Simulation summary

At the an optimally tuned hybrid with spin-orbit coupling level, cubic CdSc2Se4 (space group No. 227) shows a theoretical band gap of 1.66 eV.
At the r²SCAN level, rhombohedral Y2TeSe2 (space group No. 166) shows a net spin moment of 0.00 μB/atom.
At the r²SCAN level, orthorhombic MgZnAlO2(BO3) (space group No. 55) shows a bulk modulus B_0 of 186 GPa.
At the r2SCAN+D4 level, monoclinic Tb4Y6Te15 (space group No. 12) (element: Te) shows a formation energy of a surface Te vacancy of 3.35 eV.
According to r2SCAN+U, orthorhombic Cd5Mn2O8 (space group No. 71) has a maximum magnetic moment on an individual atom of 4.30 Bohr magnetons, a saturation magnetic polarisation J_s of 0.00 T and a magnetic energy difference ΔE = E_other − E_FM (lowest-energy other order) of -7 meV per magnetic atom.
At the r²SCAN level, hexagonal Tl2Si4O9 (space group No. 176) shows a ρ of 5.89 g cm⁻³, an E_hull (compound itself excluded from the hull) of 43 meV per atom and a crystal binding energy relative to isolated atoms of 5.79 eV per atom.
At the PBE0 level, orthorhombic Ca24CuMg7O32 (space group No. 69) (remark: the magnetic order is undecided) shows a maximum magnetic moment on an individual atom of 0.74 Bohr magnetons and a saturation magnetic polarisation J_s of 0.01 T.
At the r2SCANh level, monoclinic Be15PtSe16 (space group No. 12) shows a ρ of 4.77 g cm⁻³.
According to r2SCAN+rVV10, the (001) surface plane of tetragonal Cu2MgSiTe4 (space group No. 121) has an ionization potential (IP) of 4.87 eV.
At the r2SCAN+U level, NiRh2O4 (space group Fd-3m) shows a mean atomic volume of 11.0 Å³/atom.
At the r²SCAN level, rhombohedral Rb3La2AuS4 (space group No. 166) shows a formation energy of -1.79 eV per atom.
At the r²SCAN level, tetragonal Fe8CuGa (space group No. 123) shows a net spin moment of 2.11 μB/atom.
At the r2SCAN+D4 level, trigonal Cu3Pt2RhTe6 (space group No. 162) shows a bulk modulus B_0 of 78 GPa.
According to r²SCAN, orthorhombic LaYRu4Si4 (space group No. 65) has a ρ of 7.20 g cm⁻³, an E_hull (compound itself excluded from the hull) of 11 meV per atom, a crystal binding energy relative to isolated atoms of 6.14 eV per atom and a total DOS at the Fermi energy of 0.40 per eV per atom.
At the r2SCANh level, triclinic Ag2MoO5 (space group No. 2) shows a theoretical minimum vertical gap between the valence and conduction bands of 1.02 eV, a ρ of 5.69 g cm⁻³ and an E_hull (compound itself excluded from the hull) of 117 meV per atom.
According to G₀W₀@r2SCAN (with r2SCAN's spin-orbit coupling added), rhombohedral BeGaAsTe (space group No. 160) has a smallest direct bandgap in single-shot GW (G₀W₀) with spin–orbit effects of 1.79 eV and a theoretical energy difference between the lowest direct and fundamental quasiparticle gaps (G₀W₀ including spin–orbit coupling) of 0.00 eV.
According to r²SCAN, Li5Mo7Si4N18 (space group P3m1) (remark: the magnetic order is undecided) has a maximum magnetic moment on an individual atom of 0.13 Bohr magnetons, a saturation magnetic polarisation J_s of 0.03 T, a Fermi-level spin polarization magnitude of 26 % and a magnetic energy difference ΔE = E_other − E_FM (lowest-energy other order) of 0.0 meV per magnetic atom.
According to r²SCAN, rhombohedral ordered Ga0.5Al0.5F3 (space group No. 148) has a ρ of 3.94 g cm⁻³, an E_hull (compound itself excluded from the hull) of 4 meV per atom and a crystal binding energy relative to isolated atoms of 4.84 eV per atom.
At the r²SCAN level, HoPt (space group Cmcm) shows a ρ of 13.90 g cm⁻³, an E_hull (compound itself excluded from the hull) of 10 meV per atom and a total DOS at the Fermi energy of 0.61 per eV per atom.
According to r²SCAN, the (110) surface plane of orthorhombic Ho2MgGeO6 (space group No. 26) (remark: 4f levels left out) has an E_vac − E_CBM (semilocal DFT) of 3.03 eV and an ionisation potential from a semi-local functional of 6.30 eV.
According to r²SCAN, tetragonal Ir3Pt19Cu2Si12 (space group No. 111) has a rigidity modulus of 77 GPa and an elastic modulus of 207 GPa.
In the lab, Bi2O3 (P-421c) shows a volume of 16.88 Å³/atom (diffraction). At the r²SCAN level, β-bismuth oxide shows a mean atomic volume of 17.4 Å³/atom.
At the r2SCAN+rVV10, against HSE06's band edges level, substitutional Pd on the Ag site in tetragonal LiAgCdSiS4 (space group No. 82) shows a defect donor level below the conduction band edge of 2.47 eV, an acceptor CTL w.r.t. VBM of 1.78 eV, a min(E_T − E_V, E_C − E_T) for the deepest defect level of 1.45 eV, an acceptor-related emission peak energy of 1.28 eV and a classical capture barrier of 0.83 eV.
At the r²SCAN level, the (111) surface of LiCa2Ge3 (space group Fmmm) (remark: on (111), with the saddle 0.23 eV below the gas) shows an energy barrier for dissociating gaseous NH3 on the surface (r²SCAN) of 0.00 eV.
According to r²SCAN, LiBC (space group P-6m2) has a net spin moment of 0.00 μB/atom.
According to r²SCAN, the (01-14) surface of Y5Cu4Sb3 (space group P-3m1) has a workfunction of 3.64 eV.
At the r2SCAN+rVV10 level, hexagonal KTi3Sn2Sb3 (space group No. 191) shows a net spin moment of 0.00 μB/atom.
At the r2SCAN, against HSE06's band edges level, interstitial H in tetragonal Mg2ZnO3 (space group No. 139) shows a defect donor level below the conduction band edge of 0.57 eV, an acceptor CTL w.r.t. VBM of 3.79 eV, a min(E_T − E_V, E_C − E_T) for the deepest defect level of 0.57 eV and a ΔE_form(H_i, q = +1, E_F = E_VBM) for a H2 gas reservoir of -0.23 eV.
At the HSE06 level, trigonal Mg3Zn3Te3Se2S (space group No. 156) shows a theoretical band gap of 2.11 eV.
According to HSE06, rhombohedral CuIn(CO3)2 (space group No. 148) has a formation energy of -1.30 eV per atom.
At the HSE06 level, tetragonal bismuth vanadate (space group No. 142) shows a theoretical band gap of 4.06 eV.
At the HSE06 level, orthorhombic Ga3Te2S (space group No. 63) shows a theoretical band gap of 1.38 eV.